In experiments on bulk CuCl (F-43m), the band gap is 3.4 eV (4 K). With HSE06, we obtain for the (1 1 0) face of zincblende CuCl [F-43m, #216] (slab thickness = 7.5 Å) a calculated minimum direct energy gap of 3.156 eV.

With rev-vdW-DF2, we obtain for the (1 1 0) face of zincblende Sn0.5Ge0.5 (H-capped slab of thickness 11.0 Å) a calculated minimum direct energy gap of 0.240 eV.

As measured, CdI2 (P63mc) has a smallest direct gap of 3.8 eV (at an unstated temperature, by optical reflectivity, on a single crystal). Calculations on a two-dimensional crystal of CdI2 [R3m, #160] (layer count 3) with r²SCAN+rVV10 yield a calculated minimum direct energy gap of 2.863 eV.

Calculations on AlTaO4 [I41md, #109] with HSE06@PBE yield a calculated minimum direct energy gap of 4.573 eV.

In experiments on bulk SiO2 (P42/mnm), the optical gap is 8.75 eV (single crystal, 290 K, optical absorption threshold). Calculations on the (0 1 0) face of SiO2 [Cc, #9] (slab thickness = 4.3 Å) with LDA yield a calculated minimum direct energy gap of 5.446 eV.

Calculations on a sheet of SnSb2Te4 [R-3m] (1 layer) with HSE06 yield a calculated minimum direct energy gap of 0.961 eV.

In the lab, bulk Si (Fd-3m) shows a smallest direct gap of 3.4 eV (298 K, at Γ). With SCAN, we obtain for the (001) surface of diamond cubic Si [Fd-3m] (9.6 Å film, hydrogen-capped) a calculated minimum direct energy gap of 1.590 eV.

With PBE, we obtain for the (0 1 0) face of YSc2N3 [Immm, #71] (slab thickness = 9.4 Å) a calculated minimum direct energy gap of 0.154 eV.

Calculations on the (1 0 0) face of Ga3As2P [I-4m2, #119] (slab thickness = 6.0 Å) with r2SCAN yield a calculated minimum direct energy gap of 1.058 eV.

In the lab, TlInS2 (layered, C2/c) shows a smallest direct gap of 2.58 eV (10 K, absorption and reflection spectroscopy). With HSE06, we obtain for TlInS2-II a calculated minimum direct energy gap of 1.755 eV.

Calculations on the (0 1 0) face of ordered GeS0.5Te0.5 [Cm, #8] (slab thickness = 8.1 Å) with LDA yield a calculated minimum direct energy gap of 1.083 eV.

In the lab, As2S3 (phase not stated) shows a smallest direct gap of 2.9 eV (single crystal, optical absorption and reflectivity). Calculations on As2S3 [P21/c, #14] with PBE+D3(BJ) yield a calculated minimum direct energy gap of 1.744 eV.

With PBEsol, we obtain for the (0 0 1) face of BaLa2ZrO6 [P21/c, #14] (slab thickness = 12.0 Å) a calculated minimum direct energy gap of 2.705 eV.

Measurements on bulk LiBO2 (P21/c) find an optical gap of 7.56 eV (vacuum-UV transmission cutoff). Calculations on the (110) surface of LiBO2 [I-42d] (4.5 Å film) with PBEsol+D3 yield a calculated minimum direct energy gap of 5.683 eV.

Calculations on the (11-20) face of LuF3 [P-3m1, #164] (slab thickness = 7.7 Å) with HSE06@PBE yield a calculated minimum direct energy gap of 9.203 eV.

Calculations on the (10-10) face of alpha-Li3N (slab thickness = 12.5 Å) with PBEsol yield a calculated minimum direct energy gap of 1.151 eV.

As measured, bulk MoSe2 (2H, P63/mmc) has a smallest direct gap of 1.6 eV. With HSE06@PBE, we obtain for a sheet of 3R-MoSe2 [R3m] (3 layers) a calculated minimum direct energy gap of 2.016 eV.

Calculations on the (010) surface of Li2PdO2 [Immm] (7.6 Å film) with HSE06@PBE yield a calculated minimum direct energy gap of 3.193 eV.

Calculations on a sheet of Sb2Se2Te [R-3m] (2 layers) with HSE06 yield a calculated minimum direct energy gap of 0.901 eV.

Calculations on the (11-20) face of ordered KCl0.6Br0.4 [R-3m, #166] (slab thickness = 6.8 Å) with AM05 yield a calculated minimum direct energy gap of 4.410 eV.

As measured, bulk PbS0.5Se0.5 (alloy, Fm-3m) has a band gap of 0.33 eV (300 K). With HSE06, we obtain for the (11-20) surface of Pb2SSe [R-3m] (4.2 Å film) a calculated minimum direct energy gap of 2.493 eV.

In the lab, bulk BAs (zinc blende, F-43m) shows a smallest direct gap of 4.12 eV (300 K, spectroscopic ellipsometry). Calculations on the (1 1 0) face of zincblende BAs (slab thickness = 21.9 Å) with PBE+D3(BJ) yield a calculated minimum direct energy gap of 1.513 eV.

With revPBE+D3(BJ), we obtain for the (100) surface of KAg2AsO4 [I-42m] (11.8 Å film) a calculated minimum direct energy gap of 0.736 eV.

In the lab, bulk PbSe (rocksalt, Fm-3m) shows a smallest direct gap of 0.29 eV (300 K). With optB88-vdW, we obtain for the (0 0 1) face of rocksalt PbSe (slab thickness = 6.2 Å) a calculated minimum direct energy gap of 1.394 eV.

Calculations on BGaAlP3 [Imm2] with HSE06@PBE yield a calculated minimum direct energy gap of 1.571 eV.

Measurements on bulk GeO2 (hexagonal, quartz type, P3121) find a band gap of 6.6 eV. With HSE06@PBE, we obtain for the (0001) face of α-quartz GeO2 [P3221, #154] (slab thickness = 5.8 Å) a calculated minimum direct energy gap of 3.793 eV.

With r2SCAN, we obtain for ordered AlP0.6As0.4 [R3m, #160] a calculated minimum direct energy gap of 2.596 eV.

Calculations on the (1 1 0) face of Ge-I (H-capped slab of thickness 8.0 Å) with PBE yield a calculated minimum direct energy gap of 0.975 eV.

Experiment gives CdTe (P63mc) a band gap of 1.47 eV (film, UV-Vis absorption). Calculations on the (10-10) face of hexagonal CdTe [P63mc, #186] (slab thickness = 11.9 Å) with HSE03 yield a calculated minimum direct energy gap of 1.881 eV.

With PBE, we obtain for a (110) thin film of LiI (thickness ≈ 11 Å, Br substituted for the outermost I) a calculated minimum direct energy gap of 3.261 eV.

Calculations on the (010) surface of Cd2SnO4 [Pbam] (5.0 Å film) with HSE06@PBE yield a calculated minimum direct energy gap of 2.229 eV.

Experiment gives bulk CoP2 (P21/c) a band gap of 0.34 eV (powder, temperature dependence of resistivity). Calculations on the (1 0 0) face of CoP2 [P21/c, #14] (slab thickness = 10.1 Å) with r²SCAN0 (remark: doubtful: the step to a band edge, which was taken from another method's bands, may not hold here) yield a calculated minimum direct energy gap of 1.374 eV.